DFT results

r2SCAN predicts that SnGe4C2Si (I-4, no. 82) has a mean atomic volume of 17 Å3/atom. PBEsol gives HfTiTe4 (Imma) a mean atomic volume of 28 Å3/atom. PBEsol gives PbHgCu2S3Se (Cm, no. 8) a mean atomic volume of 22 Å3/atom. HSE06 gives InCdPSe (R3m, no. 160) a mean atomic volume of 27 Å3/atom. PBEsol gives AgAuMg2Ba (I4mm, no. 107) a mean atomic volume of 25 Å3/atom. r2SCAN gives Zr2C (R-3m, no. 166) a mean atomic volume of 17 Å3/atom. r2SCAN predicts that VScO4 (Cmcm, no. 63) has a mean atomic volume of 13 Å3/atom. In experiments on VScO4 (I41/amd), the volume is 11.79 Å³/atom (296 K, diffraction). PBEsol+D3(BJ) predicts that MgGaAlS3Te (P1) has a mean atomic volume of 23 Å3/atom. PET-OMAD-S (machine-learned potential) gives Al3IrCa3Si2 (P-62m, no. 189) a mean atomic volume of 19 Å3/atom. r2SCAN gives V5MnFe4 (P4/mmm) (remark: doubtful) a mean atomic volume of 13 Å3/atom. vdW-DF-C09 predicts that BiSnCs (P6_3mc, no. 186) has a mean atomic volume of 42 Å3/atom. WC gives La8Sb3As2S3 (C2/m) a mean atomic volume of 29 Å3/atom. SevenNet-0 (machine-learned potential) predicts that Sm6O6TeS2 (P-31m, no. 162) has a mean atomic volume of 19 Å3/atom. HSE06 predicts that InKCs2Br4 (I4/mmm, no. 139) has a mean atomic volume of 44 Å3/atom. r2SCAN predicts that ScY2Mg (P4/mmm, no. 123) has a mean atomic volume of 29 Å3/atom. PBEsol gives UBN (Cmcm, no. 63) a mean atomic volume of 11 Å3/atom. In the lab, it shows a volume of 11.75 Å³/atom (diffraction). r2SCAN predicts that ZrCu2Te3 (C2/m, no. 12) has a mean atomic volume of 25 Å3/atom. PBEsol predicts that Au4Ba3 (Immm, no. 71) has a mean atomic volume of 30 Å3/atom. WC predicts that PdKCsH6 (F-43m, no. 216) has a mean atomic volume of 17 Å3/atom. rev-vdW-DF2 gives PtSeS (P3m1, no. 156) a mean atomic volume of 19 Å3/atom. PBEsol predicts that VPt3 (P21/m) has a mean atomic volume of 14 Å3/atom. Experimentally, VPt3 (Pm-3m) has a volume of 14.49 Å³/atom (diffraction). PBEsol predicts that InTi3 (Cmcm, no. 63) has a mean atomic volume of 17 Å3/atom. SG4 predicts that SnO2 (P6_222, no. 180) has a mean atomic volume of 23 Å3/atom. When SnO2 (P42/mnm) is measured, the volume is 11.92 Å³/atom (diffraction). r2SCAN predicts that ullmannite-type BiIrSe has a mean atomic volume of 21 Å3/atom. PBEsol gives NiAlS2 (I-42d) a mean atomic volume of 17 Å3/atom. r2SCAN gives Pt3PdZr2Mg2 (Imm2, no. 44) a mean atomic volume of 18 Å3/atom. PET-OMat-S (machine-learned potential) predicts that ordered Fe3Al0.5Ga0.5 (Amm2, no. 38) has a mean atomic volume of 12 Å3/atom. PBEsol predicts that InCoTi2 (P-1, no. 2) has a mean atomic volume of 16 Å3/atom. PBEsol predicts that FeNaO6I (P312, no. 149) has a mean atomic volume of 13 Å3/atom. EAM (force field) predicts that NiPd7Al8 (R3) has a mean atomic volume of 16 Å3/atom. PBEsol predicts that Ir2Ti3Ge3 (P-62m, no. 189) has a mean atomic volume of 16 Å3/atom. PBEsol predicts that Mo3MnV4 (Im-3m, no. 229) has a mean atomic volume of 13 Å3/atom.